DFT results

We ran r2SCAN on CaYCu4 (F-43m) and found that its volume is 17 Å³ per atom.

We ran PET-MAD-S 1.6 (machine-learned potential) on MoAsP (P2/c) and found that its volume is 16 Å³ per atom.

When ordered Cd0.25Hg0.75Te (Pmn21) (-1.5% biaxial strain in the (001) plane) is calculated with Stillinger-Weber (force field), the volume is 33 Å³ per atom.

When Ag3SbO4 (C2/c) is calculated with SevenNet-0 (machine-learned potential), the volume is 17 Å³ per atom.

When Nb2MoO8 (Cmm2) (+2% biaxial strain in the (001) plane) is calculated with PBEsol, the volume is 14 Å³ per atom.

We ran r2SCAN on CsHgNO3Cl2 (P63/mmc) (+1% biaxial strain in the (10-10) plane) and found that its volume is 22 Å³ per atom.

We ran r²SCAN+rVV10 on Nb2MoSe2Te4 (P3m1) and found that its volume is 26 Å³ per atom.

We ran r2SCAN on BaNiO2 (Cmcm) (+0.8% biaxial strain in the (100) plane) and found that its volume is 16 Å³ per atom. As measured, unstrained BaNiO2 (Cmcm) has a volume of 15.66 Å³/atom (diffraction).

We ran SevenNet-0 (machine-learned potential) on HfZr2PtAu2Al3 (Amm2) (-1.5% biaxial strain in the (001) plane) and found that its volume is 18 Å³ per atom.

We ran MACE-MPA-0 (machine-learned potential) on PbGeSeO6 (P312) and found that its volume is 13 Å³ per atom.

When ordered Ge2.5Si2.5C2 (R3m) (at 2 GPa) is calculated with r2SCAN, the volume is 15 Å³ per atom.

When Y3NbO7 (Cmcm) (+2.4% biaxial strain in the (001) plane) is calculated with PET-OMAD-S (machine-learned potential), the volume is 13 Å³ per atom.

When La4CoBi2 (Cmmm) is calculated with HSE12, the volume is 31 Å³ per atom.

We ran PBEsol on Pt6Mn5Ru (C2/m) (remark: not the ground state) and found that its volume is 14 Å³ per atom.

We ran HSE06 on Ge6O (P-31m) and found that its volume is 17 Å³ per atom.

When Au4Co3IrTe8 (R-3m) is calculated with SevenNet-l3i5 (machine-learned potential), the volume is 26 Å³ per atom.